Calculated properties

Task: estimate the PBEsol result for SrPt2B2N in I4/mmm (at 5 GPa) (remark: without LO-TO splitting).
Answer: maximum zone-center phonon frequency (no LO-TO splitting) 1299 1/cm

Q: What does PBEsol give for hexagonal V4GaSiN2 in P-6m2 (remark: without LO-TO splitting)?
A: The maximum zone-center phonon frequency (no LO-TO splitting) is 623 1/cm.

Q: What does rVV10 give for triclinic NO2 (nitrogen dioxide) in P-1 (4 GPa) (remark: without LO-TO splitting)?
A: The maximum zone-center phonon frequency (no LO-TO splitting) is 1662 1/cm.
In the lab, NO2 (Im-3) at ambient pressure shows a highest zone-centre phonon of 1724 cm⁻¹ (Raman).

Q: What does r²SCAN+D3(BJ) give for orthorhombic Al3VO4Cl4 in Fmm2 (remark: without LO-TO splitting)?
A: The maximum zone-center phonon frequency (no LO-TO splitting) is 780 1/cm.

Q: What does PBEsol give for BaCaF4 in I41/amd (on the lattice of SrCaF4) (remark: without LO-TO splitting)?
A: The maximum zone-center phonon frequency (no LO-TO splitting) is 416 1/cm.

Task: estimate the r2SCAN result for tetragonal FePt2Ni in P4/mmm (uniaxial strain ∥ [001]: -0.75%) (remark: without LO-TO splitting).
Answer: maximum zone-center phonon frequency (no LO-TO splitting) 232 1/cm

Task: estimate the HISS result for tetragonal RhNi2Zn3 in P4/mmm (remark: without LO-TO splitting).
Answer: maximum zone-center phonon frequency (no LO-TO splitting) 241 1/cm

Q: What does PBEsol give for trigonal LaAlCN2O2 in P3m1 (remark: without LO-TO splitting)?
A: The maximum zone-center phonon frequency (no LO-TO splitting) is 2096 1/cm.

Task: estimate the r2SCAN result for monoclinic CsH2N in P21/m (remark: without LO-TO splitting).
Answer: maximum zone-center phonon frequency (no LO-TO splitting) 3439 1/cm

Q: What does PBEsol give for cubic CaAlNi4 in F-43m (keeping the CaMgNi4 lattice) (remark: without LO-TO splitting)?
A: The maximum zone-center phonon frequency (no LO-TO splitting) is 308 1/cm.

Task: estimate the PBEsol result for monoclinic Pb2ZnSe3 in Cc (remark: without LO-TO splitting).
Answer: maximum zone-center phonon frequency (no LO-TO splitting) 206 1/cm

Task: estimate the PBEsol result for Li2PbS3 in Imm2 (remark: without LO-TO splitting).
Answer: maximum zone-center phonon frequency (no LO-TO splitting) 401 1/cm

Task: estimate the PET-OMat-S+D3(BJ) (machine-learned potential) result for orthorhombic Ti3TaNb2W3Al3 in Imm2 (-1% (001) biaxial strain) (remark: without LO-TO splitting).
Answer: maximum zone-center phonon frequency (no LO-TO splitting) 348 1/cm

Q: What does PBEsol give for V2CGe in R-3m (remark: without LO-TO splitting)?
A: The maximum zone-center phonon frequency (no LO-TO splitting) is 736 1/cm.

Task: estimate the r2SCAN result for monoclinic CaYCuS3 in C2/m (remark: without LO-TO splitting).
Answer: maximum zone-center phonon frequency (no LO-TO splitting) 312 1/cm

Task: estimate the PBEsol result for tetragonal Al5P4As in I-4m2 (3 GPa) (remark: without LO-TO splitting).
Answer: maximum zone-center phonon frequency (no LO-TO splitting) 482 1/cm

Task: estimate the PBEsol result for tetragonal Ag2ZnVTe4 in I-4 (remark: without LO-TO splitting).
Answer: maximum zone-center phonon frequency (no LO-TO splitting) 274 1/cm

Task: estimate the PBEsol result for chalcopyrite ZnSiP2 in I-42d (-3% uniaxial strain along [110], other dimensions held) (remark: without LO-TO splitting).
Answer: maximum zone-center phonon frequency (no LO-TO splitting) 503 1/cm
Measurements on unstrained ZnSiP2 (I-42d) find a highest zone-centre phonon of 494 cm⁻¹ (optical phonon spectroscopy).

Q: What does PBEsol give for tetragonal Sn2PbSi5 in P-42m (uniaxial strain ∥ [001]: -0.75%) (remark: without LO-TO splitting)?
A: The maximum zone-center phonon frequency (no LO-TO splitting) is 422 1/cm.

Task: estimate the PBEsol result for tetragonal NiIn4Cu2 in I4/mmm (remark: without LO-TO splitting).
Answer: maximum zone-center phonon frequency (no LO-TO splitting) 205 1/cm

Task: estimate the PBEsol result for V5Si in R-3m (remark: doubtful: the cells may differ in a second way, such as a distortion that only some of them made, so their differences needn't come from the stated change; without LO-TO splitting).
Answer: maximum zone-center phonon frequency (no LO-TO splitting) 536 1/cm

Task: estimate the HSE06 result for trigonal TlZnRhI6 in P312 (remark: without LO-TO splitting).
Answer: maximum zone-center phonon frequency (no LO-TO splitting) 209 1/cm

Q: What does r2SCAN give for orthorhombic MgCd3Te4 in Pmm2 (+3.6% [001]/[010] shear strain) (remark: without LO-TO splitting)?
A: The maximum zone-center phonon frequency (no LO-TO splitting) is 252 1/cm.

Q: What does r2SCAN give for trigonal Al3PAsSb in P3m1 (remark: without LO-TO splitting)?
A: The maximum zone-center phonon frequency (no LO-TO splitting) is 445 1/cm.